formula  space group  system  functional  remark  result  observed
Ga₆Se₅S  Cm  2D sheet, 2-layer-thick film  rVV10  doubtful  ionization potential (IP) 5.71 eV  -
Zr₂Pd₂Ag₂InAl  P-4m2  tin incorporated on the indium sublattice (Sn(In)), 1 of 4 replaced  r²SCAN+rVV10  -  DOS within ~0.4 eV of E_F 0.352 states/eV per atom  -
TiCoSn  P6₃/mmc  -  GGA-PBEsol  without LO-TO splitting  highest optical phonon frequency at Γ 308 cm-1  -
VWRu (100) surface  P4/nmm  slab thickness = 6.1 Å  PET-OMat-S (machine-learned potential)  -  surface formation energy 2.91 J/m^2  -
Cs₂Tl₃I₅  C2/m  -  r²SCAN  -  volume 50.4 A^3/atom  -
IrCuO₄  I4₁md  -  GGA-PBEsol  -  DOS within ~0.4 eV of E_F 0.597 states/eV per atom  -
PdNi₄  I4/m  -  PBEsol+DMFT  -  calculated E_gap 0.00 eV  -
YVO4  I41/amd  Br substituting for O, 1 in 24  HSE  doubtful  calculated widest gap in the density of states around E_F 2.470 eV  undoped YVO4 (zircon, I41/amd): band gap 3.8 eV (single crystal, optical absorption and reflectance)
W  Im-3m  La substituting for W, 1 in 32  optB88-vdW  -  DOS within ~0.4 eV of E_F 0.495 states/eV per atom  -
PuSb  Fm-3m  (001) surface, 9.2 Å film  mTASK  -  magnetic moment per atom 2.52 μB/atom  -
RbLiTe  P4/nmm  neutral vacant tellurium site (Va(Te)), relative to the pure elements, supercell of 48 atoms  HSE  -  E_form 4.40 eV  -
Ba₂Y₂SbAs  Cmcm  -  vdW-DF-C09  doubtful: it includes the strain energy of another functional's geometry  ΔE_f -0.97 eV/atom  -
SrLaAuGe (110) surface  F-43m  slab thickness = 5.3 Å  GGA-PBEsol  -  surface formation energy 0.65 J/m^2  -
Ba₅Mg (100) surface  C2/m  slab thickness = 13.6 Å  r²SCAN  -  DOS within ~0.2 eV of E_F 1.611 states/eV per atom  -
Cd5Zn2S4Se3  R3m  -  HSE12  -  calculated widest gap in the density of states around E_F 1.856 eV; calculated energy gap between occupied and unoccupied states 1.856 eV  -
BaPt2Al2  I4/mmm  -  HSE  -  DOS within ~0.2 eV of E_F 0.371 states/eV per atom  -
Ta₄NbC₅  -  (001) thin film, thickness ≈ 9 Å, V substituted for the outermost Ta  HSE  -  DOS within ~0.2 eV of E_F 0.405 states/eV per atom  -
U₂Ir₂In  P4/mbm  -  GGA-PBEsol  -  volume 20.0 A^3/atom  -
SrCa₄S₅ (100) surface  C2/m  slab thickness = 17.5 Å  mTASK  -  calculated E_gap 3.40 eV  -
Ti6CuZn  P4/mmm  -  GGA-PBEsol  -  DOS within ~0.4 eV of E_F 1.344 states/eV per atom  -
Y3Pt2Au3  P31m  -  AM05+U  -  DOS within ~0.4 eV of E_F 0.561 states/eV per atom  -
Ni13Al3  Amm2  -  GGA-PBEsol  -  DOS within ~0.4 eV of E_F 1.441 states/eV per atom; spin polarization P close to the Fermi level -12.43 %; maximum local spin moment 0.162 μB  -
wurtz-stannite Cu₂FeSiS₄  -  germanium incorporated on the silicon sublattice (Ge(Si)), 1 of 4 replaced  HSE03  -  calculated widest gap in the density of states around E_F 1.729 eV; calculated energy gap between occupied and unoccupied states 1.729 eV; total spin magnetic moment of the cell 16 μB; maximum local spin moment 3.481 μB  -
Al5P2AsSb2  R3m  (11-20) surface, 6.1 Å film  HSE  -  electron affinity 4.84 eV  -